MoP (space group I41md) by r²SCAN => bulk resistivity × MFP, basal plane 11.90 10⁻¹⁶ Ω m², (ρλ)_c 9.592 10⁻¹⁶ Ω m²
ScLuTe₃ (space group Cmc2₁) by r2SCAN+rVV10 => reciprocal of the direction-averaged inverse hole effective mass 0.373 mₑ
MgSnZn₂O₄ (space group Pmm2) by r2SCAN+rVV10 (remark: without LO-TO splitting) => highest Γ-point phonon frequency 601 cm-1
half-Heusler HfIrBi by LDA => VRH shear modulus G 61.11 GPa, modulus of elasticity (Hill average) 162.7 GPa, elastic tensor component C11 244.8 GPa, elastic tensor component C12 119.1 GPa, elastic tensor component C44 59.98 GPa, Hill-averaged Poisson ratio 0.332
Ga5PAs4 (space group R3m) by HSE06 => theoretical energy band gap 1.5 eV; vs experiment: Ga5PAs4 (alloy, F-43m): band gap 1.62 eV (300 K)
YScPdAg (space group Amm2) by PBEsol (remark: without LO-TO splitting) => highest Γ-point phonon frequency 211 cm-1
W2MoS6 (space group Cm) by HSE06+D3(BJ) => ΔHf -1.0 eV/atom
Mo2O3 (space group R-3c), +1.5% uniaxial strain along [11-20] by r²SCAN (remark: without LO-TO splitting) => highest Γ-point phonon frequency 715 cm-1
Hf₂Ti₂CN₃ (space group Pmm2) by PBEsol => cell volume per atom 11 A^3/atom
LuPt₂Si₂ (space group I4/mmm) by HSE06 => cell volume per atom 17 A^3/atom; vs experiment: volume 16.67 Å³/atom (diffraction)
Ag₂ZnSiS₃Se (space group Cm) by r²SCAN => ΔHf -0.6 eV/atom
Ba₃Zn₂P₄ (space group C2/m) by PET-MAD-S 1.6 (machine-learned potential) => cell volume per atom 26 A^3/atom
K₂BiIO₆ (space group Fm3̄m) by LDA => ΔHf -1.3 eV/atom
BiPO₂F₆ (space group P1̄), lattice fixed to that of SbPO₂F₆ by HSE06+D3(BJ) => theoretical lowest direct bandgap 4.729 eV
eta-AuSn₄ (space group Ccce), under biaxial strain of -0.8% in the (001) plane by PBEsol => density of states N(E) averaged over approximately EF ± 0.2 eV 0.441 states/eV per atom, E(ε) − E(0) 0.996 meV per atom, average of the two in-plane principal stresses (tension taken as positive) -0.868 GPa
Ge₆SeS₅ (space group Cm) by rVV10 (remark: doubtful: it relaxed to a cell whose proportions differ from the given one's by over 8%) => ΔHf -0.4 eV/atom
In₂Ga₃As₄Sb (space group I4̄m2) by r²SCAN => length of lattice vector a 4.187 Å, lattice parameter c 29.84 Å, crystallographic density Dx 5.462 g/cm^3, nearest-neighbor distance averaged over all atoms 2.547 Å
InB₃N₃P (space group R3m) by PBEsol => wavenumber of the lowest-lying optical phonon at the Brillouin zone centre (negative if imaginary) 97.27 cm-1
Cu₃Ti (space group Fm3̄m) by r²SCAN => density of states N(E) averaged over approximately EF ± 0.2 eV 0.698 states/eV per atom, mean magnitude of the group velocity on the Fermi surface 3.507 10⁵ m/s, orientationally averaged unscreened plasma frequency 4.401 eV, (ρλ)_avg over directions 10.15 10⁻¹⁶ Ω m²
NaAg₃HfS₄ (space group P4̄3m) by HSE06 => theoretical lowest direct bandgap 2.986 eV
ScCo2BSi (space group I4mm) by PBEsol => wavenumber of the lowest-lying optical phonon at the Brillouin zone centre (negative if imaginary) 215.4 cm-1, 300 K lattice-scattering resistivity in the basal plane 13.60 micro-ohm cm, phonon resistivity ρph parallel to c at T = 300 K 6.384 micro-ohm cm, λe-ph 0.213, electron mean free path λ (300 K) 11.47 nm
Cu₅ZnAl₂ (space group Cmmm) by rSCAN => density of states N(E) averaged over approximately EF ± 0.2 eV 0.199 states/eV per atom
In₃PO₇ (space group R3m) by PBEsol => incompressibility 113 GPa
AgCu₅ (space group Pmmm) by MACE-MPA-0 (machine-learned potential) => incompressibility 118 GPa